DFT results

When trigonal ordered GaTe0.25Se0.75 (P3m1, no. 156) is calculated with LDA, the elastic constant C33 is 34.41 GPa and the elastic constant C44 is 7.92 GPa. When monoclinic AuCl6Li5 (C2/m, no. 12) is calculated with LDA, the density is 3.651 g/cm³, the mean distance to the nearest neighbour is 2.383 Å, the lattice constant a is 18.61 Å, the lattice constant b is 3.553 Å, the lattice constant c is 6.297 Å and the β of the conventional cell is 103.9 °. When tetragonal BaGeTi (P4/nmm, no. 129) is calculated with MACE-MPA-0 (machine-learned potential), the volume is 32.7 Å³ per atom. When ScCuSTe (Pmm2) is calculated with PET-OMAD-S (machine-learned potential), the volume is 20.7 Å³ per atom. Measurements on unstrained GaN (P63mc) find a volume of 11.52 Å³/atom (diffraction). We ran PBEsol+D3(BJ) on wurtzite GaN ((0001) biaxial strain, ε = -0.5%) and found that its volume is 11.3 Å³ per atom. We ran PBE on monoclinic As3Ga2Li3V (C2/c, no. 15) and found that its formation energy is -0.34 eV per atom. We ran PET-OMat-S (machine-learned potential) on tetragonal CoRuSi2Zr (I-4m2, no. 119) (remark: without LO-TO splitting) and found that its highest zone-center phonon is 490 cm⁻¹. When ScYN2 (P4/mmm) is calculated with LAK (remark: doubtful), the electron effective mass is 0.27 electron masses. When tetragonal MoNTi (I-4m2, no. 119) ((001) biaxial strain, ε = -0.8%) is calculated with LDA, the density of states within about 0.2 eV of the Fermi level is 0.510 states/eV per atom. We ran r2SCAN on Hf2SnSiO8 (I-4m2) (+4.5% biaxial strain in the (100) plane) and found that its volume is 12.6 Å³ per atom. We ran r2SCAN on SrAl2ZrO6 (I-42m) (on the lattice of BaAl2ZrO6) (remark: doubtful) and found that its electron effective mass is 1.35 electron masses. We ran PBE on a free-standing 2D crystal of Hf2Se3Te3Ti (under an in-plane biaxial strain of +1.5%) (remark: doubtful) and found that its density of states within about 0.2 eV of the Fermi level is 0.221 states/eV per atom. Measurements on InN (P63mc) find a volume of 15.39 Å³/atom (diffraction). We ran SCAN on rock-salt InN (Fm-3m) and found that its volume is 12.5 Å³ per atom. When TiNbTa2Si8 (C222) (-3.6% biaxial strain in the (010) plane) is calculated with r2SCAN, the density of states within about 0.4 eV of the Fermi level is 0.268 states/eV per atom. When orthorhombic Fe2NiPt (Pmmm, no. 47) (ε_[010] = +2.4%, uniaxial) is calculated with SevenNet-0 (machine-learned potential), the volume is 12.4 Å³ per atom. When trigonal C2HfSi (P3m1, no. 156) (P3m1 ordered phase, 38% dissimilar pairs) is calculated with PBEsol, the energy relative to the P3m1 order with 25% unlike pairs is 24.90 meV/atom.